Simulation summary

1. MoCrLa2O8 (C2), uniaxial [001] strain of +1%: PBEsol unit-cell parameter a 7.269 angstrom, unit-cell parameter b 11.60 angstrom, unit cell dimension c 5.143 angstrom, density ρ 5.755 g/cm^3, average nearest-neighbor distance ⟨dNN⟩ 1.890 angstrom, shortest Mo nearest-neighbour distance 1.784 angstrom
2. RuLaBaO4 (I4mm): optB88-vdW (remark: doubtful: it includes the strain energy of another functional's geometry) ΔEf -2.6 eV/atom
3. CdSiN2 (I-42d), P = 20 GPa: LDA calculated band gap 2.4 eV
4. Ga4InP2As3 (R3m), (0001) plane strained biaxially by +2.4%, remaining dimensions unchanged: r²SCAN+rVV10+SOC total energy per atom referenced to zero strain 14.43 meV atom⁻¹, direction-averaged in-plane stress σip (positive for tension) 4.034 GPa
5. ZnCdMg2Te4 (Amm2): PBEsol (remark: without LO-TO splitting) ω_max(Γ) 264 cm-1
6. ZrHfPb2O6 (R3): optB88-vdW directionally averaged hole effective mass (harmonic mean) 1.013 m_0, excess enthalpy over a mechanical mixture of R-3 PbHfO3 and R-3 PbZrO3 0.665 meV atom⁻¹
7. Zn5HgS3Te3 (P3m1): PBEsol bulk modulus B0 56 GPa
8. MoTaSe2Te2 (P3m1), (0001) plane strained biaxially by -0.8%: r²SCAN+rVV10 volume per atom 24 Å³ per atom
9. ordered SnS0.75Se0.25 (I4/mmm): r2SCAN density ρ 5.342 g/cm^3, average nearest-neighbor distance ⟨dNN⟩ 2.907 angstrom, unit-cell parameter a 5.870 angstrom, unit cell dimension c 11.73 angstrom, ⟨dNN⟩ (Sn site, 6-fold coordination) 2.934 angstrom
10. RhTa (P4/mmm): HSE12 (remark: without LO-TO splitting) ω_max(Γ) 199 cm-1
11. Sr6SiGeO2 (Imm2), P = 0.5 GPa: r2SCAN (remark: without LO-TO splitting) ω_max(Γ) 356 cm-1
12. Sr2AlTaO6 (C2/m): PBEsol ΔEf -3.2 eV/atom
13. InZn2AgO4 (I-42m): HSE06 calculated band gap 1.2 eV
14. In2AlBAs4 (Amm2), at 1 GPa: B1WC volume per atom 22 Å³ per atom
15. zircon-type VScO4 (I41/amd), P = 6 GPa: r2SCAN (remark: without LO-TO splitting) ω_max(Γ) 971 cm-1 [measured: VScO4 (I41/amd) at ambient pressure: highest zone-centre phonon 914.2 cm⁻¹ (powder, Raman)]
16. SrNiAuCd (R3m), +4.5% biaxial strain in the (11-20) plane, other dimensions held: r2SCAN (remark: without LO-TO splitting) ω_max(Γ) 173 cm-1
17. cotunnite-type ZrO2: r²SCAN+D3(BJ) volume per atom 10 Å³ per atom [measured: ZrO2 (P21/c): volume 11.73 Å³/atom (298 K, diffraction)]
18. Mg2RbCsSb2 (P4mm): r²SCAN+D3(BJ) average electronic part of the relative permittivity 6.632, n_avg (long-wavelength limit, mean over directions) 2.575
19. AuBaSi2Ge (I4mm): SevenNet-0 (machine-learned potential) (remark: without LO-TO splitting) ω_max(Γ) 254 cm-1
20. PtTeCl2 (P-1): rVV10 G_VRH 15.25 GPa, aggregate Young's modulus Y (VRH) 39.09 GPa, Poisson's ratio (Voigt–Reuss–Hill average) 0.281
21. Nb2InLuO8 (Cm): r2SCAN density ρ 5.745 g/cm^3, average nearest-neighbor distance ⟨dNN⟩ 1.951 angstrom, unit-cell parameter a 13.24 angstrom, unit-cell parameter b 3.925 angstrom, unit cell dimension c 7.019 angstrom, lattice parameter β (conventional cell) 106.9 deg
22. HgHfF6 (R-3): PET-MAD-S 1.6 (machine-learned potential) (remark: doubtful: it relaxed to a cell whose proportions differ from the given one's by over 8%) C44 14.62 GPa, Poisson's ratio (Voigt–Reuss–Hill average) 0.191, polycrystalline P-wave velocity 1.914 km/s, polycrystalline transverse sound velocity 1.182 km/s, θD from elastic constants 153.2 K
23. GeSi5C2 (Pmm2), +1.2% uniaxial strain along [100]: r²SCAN+SOC total energy per atom referenced to zero strain 1.475 meV atom⁻¹, stress along the uniaxial loading direction (positive for tension) 2.644 GPa
24. ZnTe (P6422): Stillinger-Weber (force field) (remark: doubtful: it relaxed to a cell whose proportions differ from the given one's by over 8%) volume per atom 27 Å³ per atom [measured: ZnTe (F-43m): volume 28.08 Å³/atom (diffraction)]
25. Cd3ZnS2Te2 (R3m): PBEsol (remark: doubtful: the gap is so narrow that the bands may be crossed or inverted) calculated min. direct gap 0.063 eV
26. B3 BeSe: PBEsol volume per atom 17 Å³ per atom
27. BiAlSr2O6 (I4/m): HSE06 volume per atom 12 Å³ per atom
28. SnCoCl2F4 (P-1): PBEsol+SOC total magnetic moment per atom 0.4 μB/atom
29. Cu2CoSiSe4 (Fmm2): PBEsol ΔEf -0.2 eV/atom
30. MoZr2 (P-3m1), lattice fixed to that of Ta2Mo: PBEsol (remark: doubtful) electrical resistivity at 300 K 65 μΩ·cm
31. AlMo6Ge (Pm-3): HSE06 volume per atom 15 Å³ per atom
32. PtLi2O3 (C2/m): HSE06 volume per atom 9 Å³ per atom